Computed values

| crystal | space group | system | method | remark | result | experimental value |
|---|---|---|---|---|---|---|
| Ga2Al2N3As | P3m1 | - | PBE+D4 | - | calculated band gap 0.00 eV | - |
| InAl2N3 | #156 | -1.5% equibiaxial strain in (0001) | GGA-PBEsol | doubtful | mean electronic relative permittivity 5.737 | - |
| Ga4P3Sb | Amm2 | - | GGA-PBEsol | - | volume 22.1 Å³/atom | - |
| NaMgF3 | #62 | - | PBEsol+D3 | - | energy of formation -3.45 eV/atom | formation enthalpy = -1702 kJ/mol (powder, 298 K, precipitation calorimetry) |
| GeSi5N8 | #6 | - | r²SCAN | - | volume 10.7 Å³/atom | - |
| IrPtGeSi | #6 | - | GGA-PBE | - | energy of formation -0.55 eV/atom | - |
| BaSrIn2As2 | #6 | - | GGA-PBEsol | - | density 5.519 g/cm³; mean distance to the nearest neighbour 2.890 Å; lattice constant a 5.502 Å; lattice constant b 4.363 Å; lattice constant c 7.575 Å; β of the conventional cell 90.04 ° | - |
| Ca2AsVO6 | #36 | - | PBE+U | - | energy of formation -2.66 eV/atom | - |
| wolframite-type GaTaO4 | #13 | - | LDA | doubtful | hole mass (harmonic mean over directions) 1.299 m_e | - |
| Ge3P4 | #159 | - | MACE-MPA-0 (machine-learned potential) | without LO-TO splitting | top optical phonon 359 cm-1 | - |
| hexagonal Laves phase TiFe2 | - | -3% equibiaxial strain in (0001) | GGA-PBEsol | - | density of states within about 0.4 eV of the Fermi level 1.231 states/eV per atom; spin polarisation near the Fermi level -2.62 %; largest spin moment on one atom 0.833 μB; energy relative to the unstrained cell 29.65 meV/atom; mean in-plane stress, positive in tension -13.83 GPa | TiFe2 (P63/mmc): ordered moment = 1.4 μB (for Fe, the largest, on the 6h site, at 4 K) |
| NaCoZr2H11 | C2/m | - | GGA-PBE | - | density 3.382 g/cm³; mean distance to the nearest neighbour 1.760 Å; lattice constant a 7.908 Å; lattice constant b 6.139 Å; lattice constant c 6.435 Å; β of the conventional cell 120.0 ° | - |